Calculated properties

Compound & Space group & Case & Method & Remark & Result & measured \\
\hline
rhombohedral Cu$_3$VS$_3$Se & R3m & +1.5% uniaxial deformation along [11$\bar{2}$0], cell otherwise fixed & B3LYP & - & theoretical E$_{gap}$ 2.22 eV & - \\
monoclinic NiSi (nickel monosilicide) & C2/m & - & HSE & - & theoretical E$_{gap}$ 0.00 eV & NiSi (Pnma): band gap 0 eV (a metal, no gap) \\
Cu2CdGeTe4 & I-42m & -1.6% uniaxial strain along [001] & PET-OMat-S+D3(BJ) (machine-learned potential) & - & lowest optical-branch frequency at the BZ center (negative for an imaginary mode) 30.10 cm⁻¹ & - \\
cubic Li$_3$As (trilithium arsenide) & Fm$\bar{3}$m & - & GGA-PBEsol & - & a 6.078 angstrom; calculated density 2.832 g/cc; mean NN distance 2.632 angstrom & a = 6.214 Å (powder X-ray diffraction); Li3As (Na3As type, P63/mmc): density 2.45 g/cm³ (X-ray density) \\
rhombohedral ordered ZrGa$_{0.5}$Al$_{1.5}$ & R$\bar{3}$m & - & GGA-PBEsol & - & G$_{Hill}$ 96.01 GPa; aggregate Young's modulus Y (VRH) 227.8 GPa; C$_{11}$ 249.3 GPa; C$_{12}$ 57.30 GPa; C$_{13}$ 57.44 GPa; C$_{33}$ 246.5 GPa & - \\
tetragonal Ce$_2$Mn$_2$SiGe & P4mm & - & GGA-PBEsol & - & cell volume per atom 18.2 A^3/atom & - \\
VWCo2Sb2 & P-4m2 & - & GGA-PBEsol & - & magnetic moment 0.49 μ_B/atom & - \\
cubic MgO (magnesium monoxide) & Fm$\bar{3}$m & (110)-plane biaxial strain: +1.2% & BEEF-vdW & - & cell volume per atom 9.9 A^3/atom & unstrained MgO (Fm-3m): volume 9.35 Å³/atom (300 K, diffraction) \\
tetragonal KNa$_2$AsS$_4$ & I$\bar{4}$2m & - & GGA-PBEsol & - & ε$_s$ 8.9 & - \\
MgTe & R-3m & +1% biaxial strain in the (0001) plane, other dimensions held & MACE-MPA-0+D3(BJ) (machine-learned potential) & - & strain energy 1.801 meV per atom; average in-plane normal stress (+ tensile, − compressive) 0.864 GPa & - \\
anticotunnite dilithium oxide & - & +1% uniaxial deformation along [010], cell otherwise fixed & AM05 & - & theoretical lowest direct band-gap energy E$_{dir}$ 5.622 eV & - \\
TiSiO4 & I-4m2 & - & DD-RSH-CAM & - & theoretical lowest direct band-gap energy E$_{dir}$ 5.476 eV & - \\
rhombohedral ordered BaTe$_{0.25}$Se$_{0.75}$ & R$\bar{3}$m & - & r2SCAN+D4 & - & lowest optical-branch frequency at the BZ center (negative for an imaginary mode) 47.17 cm⁻¹; average electronic part of the relative permittivity 4.956; mean long-wavelength refractive index 2.226; birefringence Δn (n$_e$ − n$_o$) -0.005 & - \\
trigonal LiScSSe & P3m1 & - & WC & - & electron effective mass 1.01 m_0 & - \\
monoclinic LiSeO$_3$F & C2/m & - & r2SCAN+D4 & - & formation energy per atom -1.39 eV per atom & - \\
rhombohedral SrZnO$_2$ (strontium zincate) & R$\bar{3}$m & - & rigid-ion Morse (force field) & doubtful: it relaxed to a cell whose proportions differ from the given one's by over 8%; without LO-TO splitting & ω$_{max}$(Γ) 793 cm⁻¹ & - \\
LaAlCN2O2 & P3m1 & - & LDA & - & electron effective mass 1.21 m_0 & - \\
rhombohedral As$_2$Sb$_2$S$_3$ & R$\bar{3}$m & - & rVV10 & without LO-TO splitting & ω$_{max}$(Γ) 268 cm⁻¹ & - \\
tetragonal ScZr$_2$Al & I$\bar{4}$m2 & - & r²SCAN & - & lowest optical-branch frequency at the BZ center (negative for an imaginary mode) 117.1 cm⁻¹; e-ph resistivity at room temperature (I ∥ ab) 82.25 μΩ cm; c-axis ρ$_e$-ph at room temperature 64.17 μΩ cm; λ 0.355; electron mean free path λ (300 K) 4.262 nm & - \\
tetragonal Hf$_4$AlPb & I422 & - & PET-OMat-S (machine-learned potential) & - & cell volume per atom 21.7 A^3/atom & - \\
rhombohedral NaLaHf$_2$O$_6$ & R3 & - & r²SCAN & doubtful & hole effective mass m$_h$* harmonically averaged over directions 3.139 m_0 & - \\
tetragonal AgAlSiTe$_4$ & I$\bar{4}$ & - & r2SCAN+D4 & - & hole effective mass m$_h$* harmonically averaged over directions 0.323 m_0 & - \\
triclinic TlCdInI$_3$Br$_3$ & P1 & - & MACE-MPA-0 (machine-learned potential) & - & bulk modulus 14 GPa & - \\
K2MgZrS4 & P2/m & - & Hartree-Fock & - & G$_{Hill}$ 28.86 GPa; aggregate Young's modulus Y (VRH) 71.85 GPa; ν (Hill average) 0.245; v$_L$ (polycrystal) 5.640 km/s; transverse wave speed c$_T$ in a polycrystalline solid 3.278 km/s & - \\